Simulation summary

Al2B2N3P (P-6m2) was studied in HSEsol, where its calculated minimum direct band gap equals 0.725 eV.
realgar (AsS) (P21/c) was studied in r2SCAN+D4, where its calculated minimum direct band gap equals 2.006 eV.
Within HSE, SnRbCsBrI5 (Imm2) is found to have a calculated minimum direct band gap of 0.812 eV.
Within r²SCAN, Ti3N2O3 (Cm) (biaxially strained by -0.5% in the (010) plane) is found to have a calculated minimum direct band gap of 2.105 eV.
Within LDA, B3 MgS is found to have a calculated minimum direct band gap of 3.368 eV.
AlInPAs (Pmm2) ((001) biaxial strain, ε∥ = +1.5%, ε⊥ = 0) was studied in HSE06@PBE, where its calculated minimum direct band gap equals 1.644 eV.
Within HSE, ordered PbS0.5Se0.5 (P4/mmm) ((110) biaxial strain, ε∥ = +2.4%, ε⊥ = 0) is found to have a calculated minimum direct band gap of 0.665 eV. Measurements on unstrained PbS0.5Se0.5 (alloy, Fm-3m) find a band gap of 0.33 eV (300 K).
Within r²SCAN, LuYSi2O7 (C2) is found to have a calculated minimum direct band gap of 5.279 eV.
Sr3PCl3 (Pm-3m) (with the lattice vectors of Ca3PCl3) was studied in GGA-PBE, where its calculated minimum direct band gap equals 1.011 eV.
CuPt-ordered GaP0.5As0.5 was studied in GLLB-SC, where its calculated minimum direct band gap equals 1.415 eV. Experiment gives GaP0.5As0.5 (alloy, F-43m) a smallest direct gap of 2.04 eV (polycrystal, 1e+17 carriers per cm³, 300 K, electroreflectance).
MoWSe2Te2 (P3m1) (external pressure of 0.5 GPa) was studied in PBE+D3(BJ), where its calculated minimum direct band gap equals 1.209 eV.
Within LDA, SnTiPb2O6 (P4/mmm) (external pressure of 10 GPa) is found to have a calculated minimum direct band gap of 1.791 eV.
zinc-blende InP (biaxially strained by -0.5% in the (001) plane) was studied in GW (G₀W₀@PBE), where its calculated minimum direct band gap equals 0.915 eV. In experiments on unstrained InP (zincblende, F-43m), the band gap is 1.34 eV (300 K, direct).
Within GW (G₀W₀@PBE), SnO2 (P3221) is found to have a calculated minimum direct band gap of 2.787 eV. Experiment gives SnO2 (P42/mnm) a band gap of 3.6 eV (300 K, optical).
Within HSE06@PBE, 2H-SiC (P63mc) (uniaxial [0001] strain of -0.5%) is found to have a calculated minimum direct band gap of 5.044 eV. Experiment gives unstrained SiC (3C, F-43m) a smallest direct gap of 6.0 eV (298 K).
TiHf2SiO8 (I-4m2) (biaxially strained by +2% in the (001) plane) was studied in HSE, where its calculated minimum direct band gap equals 5.708 eV.
Ga2Al5As7 (C2) (-3% biaxial strain in the (100) plane) was studied in GGA-PBEsol, where its calculated minimum direct band gap equals 1.544 eV.
ordered Sn0.5Si0.5O2 (P321) (with the lattice vectors of GeSiO4) was studied in GGA-PBEsol (remark: doubtful), where its calculated minimum direct band gap equals 2.356 eV.
Within PBE0@PBE, GaLiF4 (R-3m) is found to have a calculated minimum direct band gap of 7.576 eV.
Within HSE06@PBE, rock-salt RbI is found to have a calculated minimum direct band gap of 4.830 eV. As measured, RbI (Fm-3m) has a band gap of 6.1 eV (rocksalt).
Within mBJ, BeSO4 (I-4) (external pressure of 2 GPa) is found to have a calculated minimum direct band gap of 10.33 eV.
In3P2Sb (Imm2) was studied in r2SCAN0, where its calculated minimum direct band gap equals 1.374 eV.
Within GW (G₀W₀@PBEsol), InGaO3 (R3c) is found to have a calculated minimum direct band gap of 3.212 eV. In the lab, InGaO3 (β-Ga2O3 type, C2/m) shows a band gap of 3.3 eV (approximate).
Within LDA, TiZrSn2O6 (Fm-3m) (with the lattice vectors of Pb2ZrTiO6) is found to have a calculated minimum direct band gap of 1.741 eV.